Calculated properties

According to HSE06, La₁₀Se₉S₁₀ (space group P4̄, no. 81) has a computed smallest direct gap of 0.72 eV.
According to HSE06, MgSc(CN2)N (space group R3m) has a computed smallest direct gap of 4.80 eV.
According to r²SCAN, ScGaN₂ (space group Pmc2₁, no. 26) has a computed smallest direct gap of 3.01 eV.
At the HSE06+D3 level, BaCd₂As₂ (space group I4/mmm, no. 139) shows a computed smallest direct gap of 0.45 eV, a computed band gap in the presence of spin-orbit coupling of 0.19 eV, a density ρ of 6.84 g cm⁻³ and an energy relative to competing phases of 48 meV atom⁻¹. Measurements on BaCd2As2 (P-3m1) find a band gap of 0.73 eV (powder, photoluminescence).
According to r2SCAN0, Rb₂KBa₂W₂O₈(AsO₄) (space group P1̄, no. 2) has a computed smallest direct gap of 6.58 eV, a density ρ of 4.54 g cm⁻³ and an energy relative to competing phases of 40 meV atom⁻¹.
At the r2SCAN+rVV10 level, Cs₂RuOs(CN)₆ (space group Fm3̄m, no. 225) shows a computed smallest direct gap of 3.05 eV.
According to HSE06, double perovskite La₂MgGeO₆ has a computed smallest direct gap of 6.24 eV, a computed band gap in the presence of spin-orbit coupling of 6.10 eV, a density ρ of 6.69 g cm⁻³ and an energy relative to competing phases of 3 meV atom⁻¹.
At the HSE06 level, Tl₄Ca₃O₉ (space group C2/m, no. 12) shows a computed smallest direct gap of 2.16 eV and a computed band gap in the presence of spin-orbit coupling of 1.66 eV.
At the r²SCAN level, SbAs (space group P213) shows a computed smallest direct gap of 0.93 eV.
According to HSE06, CdGe₆Te₇ (space group R3m, no. 160) has a computed smallest direct gap of 0.96 eV.
According to HSE06, Be2SiO4 (space group R-3) has a computed smallest direct gap of 7.95 eV. Experimentally, Be2SiO4 (R-3) has a band gap of 8.5 eV (single crystal, 300 K, estimate from VUV reflection and luminescence excitation spectra).
According to HSE06, Cs₂MgCd₂Te₄ (space group Pnma, no. 62) has a computed smallest direct gap of 2.70 eV.